Pt3Rb2S4 (Fmmm, no. 69); DFT-PBEsol; volume: 24.7 Å³ per atom; vs experiment: volume 25.59 Å³/atom (diffraction)
C6N4 (P21/c); r2SCAN+D3(BJ); volume: 15.1 Å³ per atom